First-principles data

With DFT (r2SCAN), we obtain for tetragonal AsIn2Sb (P-4m2) (at 3 GPa) an a-axis length of 4.400 Å, a c-axis lattice parameter of 6.227 Å, a theoretical density of 5.873 g/cm3 and a mean NN distance of 2.665 Å.
Calculations on trigonal Mg2Sb2Yb (P-3m1) with DFT-PBEsol yield an a-axis length of 4.626 Å, a c-axis lattice parameter of 7.403 Å, a theoretical density of 5.631 g/cm3, a mean NN distance of 2.910 Å, a shortest center-to-vertex distance in the Mg coordination polyhedron of 2.837 Å and a distance from magnesium to the furthest atom in its first coordination sphere of 2.918 Å. In the lab, it shows a = 4.65, c = 7.54 Å (diffraction).
With DFT-PBE, we obtain for YSi2VO8 (I-4m2) (on the lattice of InSi2VO8) a mean NN distance of 1.703 Å and an average of the 8 shortest interatomic distances from the Y site of 2.248 Å.
With rev-vdW-DF2, we obtain for monoclinic NbSe4V (P21/c) (spins ferromagnetic) (remark: doubtful: it includes the strain energy of another functional's geometry) a formation enthalpy of -0.6 eV atom⁻¹.
With MACE-MPA-0 (machine-learned potential), we obtain for cubic AlCr4CuTe8 (F-43m) a bulk modulus B0 of 56 GPa.
Calculations on rhombohedral NiBr2 (nickel dibromide) (R-3m) (+2.4% biaxial strain in the (0001) plane, other dimensions held) with vdW-DF-C09 (remark: without LO-TO splitting) yield a highest-frequency Γ mode without LO–TO splitting of 206 cm^-1.
With DFT-PBEsol, we obtain for a sheet of Ta2SiSe2 (on the lattice of Ta2SiS2) a work function Φ of 4.7 eV.
Calculations on monoclinic Nb2STe7W2 (Cm) with rev-vdW-DF2 yield a V/N of 25 Å³ per atom.
With PET-MAD-S 1.6 (machine-learned potential), we obtain for tetragonal AgInTe2 (silver indium telluride) (P-4m2) (at 1.5 GPa) a V/N of 33 Å³ per atom. When AgInTe2 (I-42d) at ambient pressure is measured, the volume is 33.02 Å³/atom (diffraction).
With vdW-DF2, we obtain for HfZrTiN3 (P3m1) (+3% biaxial strain in the (0001) plane, other dimensions held) (remark: doubtful: the k-mesh, or the interpolation on it, may be too coarse) an average DOS within approximately ±0.2 eV of the Fermi level of 0.382 states/eV per atom.
Calculations on hexagonal niobium diboride with DFT (r2SCAN) (remark: without LO-TO splitting) yield a highest-frequency Γ mode without LO–TO splitting of 800 cm^-1.
Calculations on monoclinic Cd3S5Se3Zn5 (Cm) with DFT-PBE yield a formation enthalpy of -0.7 eV atom⁻¹.
With DFT-PBE, we obtain for FePtAuNi (Pmmm) (at 2 GPa) a V/N of 14 Å³ per atom.
With DFT (LDA), we obtain for YScAlN3 (P3m1) an a-axis length of 3.157 Å, a c-axis lattice parameter of 7.651 Å, a theoretical density of 5.102 g/cm3, a mean NN distance of 2.194 Å, a shortest center-to-vertex distance in the Y coordination polyhedron of 2.326 Å and a distance from yttrium to the furthest atom in its first coordination sphere of 2.327 Å.
Calculations on rhombohedral Hf2MgO6Zn (R3) with DFT-PBEsol (remark: without LO-TO splitting) yield a highest-frequency Γ mode without LO–TO splitting of 657 cm^-1.
With DFT-PBEsol, we obtain for CuNi2Sn (Fm-3m) an average DOS within approximately ±0.2 eV of the Fermi level of 0.534 states/eV per atom and an average band velocity magnitude at EF of 6.303 10⁵ m/s.
Calculations on monoclinic Si4TaTi (Pm) with DFT (r2SCAN) yield an average DOS within approximately ±0.4 eV of the Fermi level of 0.373 states/eV per atom.
With DFT-PBEsol, we obtain for orthorhombic AlGa2Sb3 (Imm2) an a-axis length of 4.342 Å, a lattice parameter b of 13.01 Å, a c-axis lattice parameter of 6.122 Å, a theoretical density of 5.106 g/cm3 and a mean NN distance of 2.650 Å.
Calculations on tetragonal AlP2Sb (P-4m2) with DFT-PBEsol yield a theoretical density of 3.581 g/cm3, a mean NN distance of 2.447 Å, an a-axis length of 3.963 Å, a c-axis lattice parameter of 6.221 Å and an average of the 4 shortest interatomic distances from the Sb site of 2.688 Å.
With SCAN, we obtain for monoclinic O4SiSn (P21) (remark: doubtful: it includes the strain energy of another functional's geometry) a formation enthalpy of -2.3 eV atom⁻¹.
With DFT (r2SCAN), we obtain for trigonal Ge2Na (P-3m1) (on the lattice of SrGe2) an average DOS within approximately ±0.2 eV of the Fermi level of 0.429 states/eV per atom and an average band velocity magnitude at EF of 5.075 10⁵ m/s.
With DFT (r2SCAN), we obtain for monoclinic Al5GaN6 (Pm) (remark: doubtful) a me* of 0.38 m₀.
Calculations on Co2SSb2O (Pm) (+0.75% biaxial strain in the (010) plane) with DFT-PBEsol (remark: doubtful) yield an average DOS within approximately ±0.2 eV of the Fermi level of 0.256 states/eV per atom.
Calculations on tetragonal N2WZr (P4/mmm) (at 4.5 GPa) with DFT-PBE yield a V/N of 11 Å³ per atom.